Simulation summary

r²SCAN gives ErAu3Al7 in R-3c a DOS at EF with SOC of 0.18 per eV per atom.
In the lab, C5H7Cl3N2O (P21/c) shows a volume of 12.31 Å³/atom (153 K, diffraction). r2SCAN+rVV10 gives C₅H₇Cl₃N₂O in No. 14 an average volume per atom of 11.8 Å^3/atom.